Calculated properties

Q: What does PET-OMAD-S (machine-learned potential) give for CsCl-type CsBr in Pm-3m?
A: The V/N is 38.1 Å³ per atom.

When HfZn2 (Fd-3m) is measured, the volume is 16.34 Å³/atom (diffraction).
Q: What does r2SCAN give for C15 HfZn2 in Fd-3m?
A: The V/N is 16.1 Å³ per atom.

Task: estimate the PBE result for ordered AlP₀.₅As₀.₅ in P-4m2 (-1% (001) biaxial strain).
Answer: V/N 22.0 Å³ per atom

Task: estimate the CHGNet 0.3.0 (machine-learned potential) result for NbW in P4/mmm (periodic 3/3 multilayer).
Answer: V/N 17.2 Å³ per atom

Q: What does PBEsol give for W₂RuCu in I4/mmm?
A: The V/N is 14.0 Å³ per atom.

Q: What does MACE-MPA-0 (machine-learned potential) give for Zr₃MoAl₂N₂ in P3m1?
A: The V/N is 15.7 Å³ per atom.

Experimentally, Pt2Si (I4/mmm) at ambient pressure has a volume of 15.49 Å³/atom (diffraction).
Task: estimate the PET-MAD-S 1.6 (machine-learned potential) result for α-Pt₂Si (P = 7.5 GPa) (remark: doubtful).
Answer: V/N 14.9 Å³ per atom

As measured, V3Si (Pm-3n) has a volume of 13.15 Å³/atom (diffraction).
Task: estimate the LAK result for A15 V₃Si in Pm-3n.
Answer: V/N 13.3 Å³ per atom

Task: estimate the LDA result for half-Heusler TiPtGe in F-43m.
Answer: V/N 16.9 Å³ per atom

Task: estimate the PBE result for L12 ScAl₃ (P = 20 GPa).
Answer: V/N 14.7 Å³ per atom

Q: What does PET-OMAD-S (machine-learned potential) give for NaInO₂ in R-3m?
A: The V/N is 12.5 Å³ per atom.

Task: estimate the PBEsol result for TiIrCoAl in P4mm.
Answer: V/N 13.1 Å³ per atom

As measured, AlCu (C2/m) has a volume of 14.03 Å³/atom (diffraction).
Q: What does r2SCAN give for AlCu in P6₃/mmc?
A: The V/N is 15.0 Å³ per atom.

In experiments on YC2 (I4/mmm) at ambient pressure, the volume is 13.95 Å³/atom (diffraction).
Q: What does r2SCAN give for tetragonal YC₂ (P = 6 GPa)?
A: The V/N is 13.3 Å³ per atom.

Task: estimate the r2SCAN+D4 result for zinc-blende GaSb.
Answer: V/N 28.5 Å³ per atom

Task: estimate the optB88-vdW result for AgPt in P4/mmm.
Answer: V/N 16.8 Å³ per atom